At the HSE level, S$_4$SrY$_2$ [Pnma, orthorhombic] shows a theoretical electronic band gap of 2.76 eV. In experiments on it, the band gap is 3.1 eV (orthorhombic).

According to GGA-PBEsol, BiScZr$_2$ [Cmcm, orthorhombic] has a theoretical electronic band gap of 0.00 eV.

According to HSE, m-lithium zirconium oxide has a theoretical electronic band gap of 5.50 eV. As measured, it has a smallest direct gap of 5.5 eV (powder, UV-vis diffuse reflectance).

At the HSE level, Ag$_3$CsDy$_2$Te$_5$ [Cmcm, orthorhombic] (remark: 4f levels left out) shows a theoretical electronic band gap of 1.63 eV.

According to HSE, Ga$_2$O$_6$Sr$_3$ [R$\bar{3}$, rhombohedral] has a theoretical electronic band gap of 4.46 eV.

According to HSE, Cs$_2$SnTe$_4$Zn [I$\bar{4}$2m, tetragonal] has a theoretical electronic band gap of 1.71 eV.

At the r²SCAN+rVV10 level, HfS$_2$SeTl$_2$ [P2$_1$/m, monoclinic] shows a theoretical electronic band gap of 0.89 eV.

According to r²SCAN+U, CrLi$_2$NaO$_4$ [I$\bar{4}$2m, tetragonal] has a theoretical electronic band gap of 0.63 eV.

According to HSE, As$_4$Ba$_4$Zr [P$\bar{4}$3n, cubic] has a theoretical electronic band gap of 1.71 eV.

At the r²SCANh level, Ba$_8$O$_{24}$SnZn$_{15}$ [Fmm2, orthorhombic] shows a theoretical electronic band gap of 1.71 eV.

According to HSE06+D3, PbPd8Se15O40 [P1] (no spin) has a theoretical electronic band gap of 1.71 eV.

At the HSE level, BaCaO6Ti2 [Amm2, #38] shows a theoretical electronic band gap of 3.73 eV.

At the r²SCAN level, Ti2SnO6 [P42/mnm] shows a theoretical electronic band gap of 2.06 eV.

According to HSE, Be$_2$P$_3$SbSi$_2$ [C2, monoclinic] has a theoretical electronic band gap of 1.39 eV.

At the HSE level, GaSm$_2$Te [Cmcm, orthorhombic] (remark: 4f levels left out) shows a theoretical electronic band gap of 0.00 eV.

According to r²SCAN, monoclinic copper germanium sulphide [Cc, monoclinic] has a theoretical electronic band gap of 0.43 eV. In the lab, it shows a band gap of 1.65 eV (powder, 295 K, quantum-efficiency edge).

According to HSE, Bi$_2$O$_5$Ti [Cmc2$_1$, orthorhombic] has a theoretical electronic band gap of 4.04 eV.

At the OFR2 level, Fe8Al [I4/mmm] shows a theoretical electronic band gap of 0.00 eV.

According to HSE, Zn3In2Se6 [R3] has a theoretical electronic band gap of 1.87 eV.

At the HSE level, Ca$_2$MnO$_6$Ta [P2$_1$/m, monoclinic] shows a theoretical electronic band gap of 2.46 eV.

According to r²SCAN, AsMgNa [P4/nmm, tetragonal] has a theoretical electronic band gap of 1.70 eV.

At the HSE level, indium(II) oxide [Pbca, orthorhombic] shows a theoretical electronic band gap of 1.67 eV.

At the HSE level, In$_9$NSb$_8$ [P1, triclinic] shows a theoretical electronic band gap of 0.00 eV.

At the r²SCAN level, AsTeY [Pnma, orthorhombic] shows a theoretical electronic band gap of 0.36 eV.

At the r²SCAN level, AlAuZn [Fddd, orthorhombic] shows a theoretical electronic band gap of 0.00 eV.

According to HSE, potassium metaphosphate [Pnma, orthorhombic] has a theoretical electronic band gap of 6.69 eV.

According to an optimally tuned hybrid with spin-orbit coupling, CaAl2Si2-type As$_2$BaMg$_2$ [P$\bar{3}$m1, trigonal] has a theoretical electronic band gap of 1.84 eV.

According to r²SCAN+U+rVV10, potassium tetrachloridoferrate(III) [Pnna, orthorhombic] has a theoretical electronic band gap of 2.87 eV.

According to HSE, Mg$_2$N$_2$Zr [P$\bar{3}$m1, trigonal] has a theoretical electronic band gap of 0.00 eV.

According to DD-RSH-CAM with spin-orbit coupling, Ge2N3H [Cmc21] has a theoretical electronic band gap of 5.51 eV.

At the r²SCAN level, Ge8HNd2Ni12 [P3m1, #156] (spin-restricted) (remark: 4f levels left out) shows a theoretical electronic band gap of 0.00 eV.

According to r²SCAN, aluminate sodalite Al$_6$Cd$_4$O$_{12}$Te has a theoretical electronic band gap of 3.13 eV.